Calculations on SrCaTi2O6 [I-42m] (under biaxial strain of -3% in the (001) plane) with PBEsol yield a calculated smallest direct gap of 2.392 eV.
With PBE+SOC, we obtain for zirconium oxide [P4_2/nmc] a calculated smallest direct gap of 4.190 eV. As measured, ZrO2 (tetragonal, P42/nmc) has a smallest direct gap of 5.87 eV (film, nanostructure, 5 nm layers in Al2O3 nanolaminate, Al2O3 absorption subtracted, optical transmission and reflection).
Calculations on zinc-blende GaAs [F-43m] with PBE+D3(BJ) yield a calculated smallest direct gap of 0.314 eV. In experiments on it, the band gap is 1.42 eV (zincblende, 300 K, spectroscopic ellipsometry).
With r2SCAN+D4, we obtain for cadmium selenide [P3_221] (at the lattice parameters of HgSe) (remark: doubtful: the cell may not be fully relaxed) a calculated smallest direct gap of 0.613 eV. Experiment gives unstrained CdSe (P63mc) a band gap of 1.73 eV (bulk).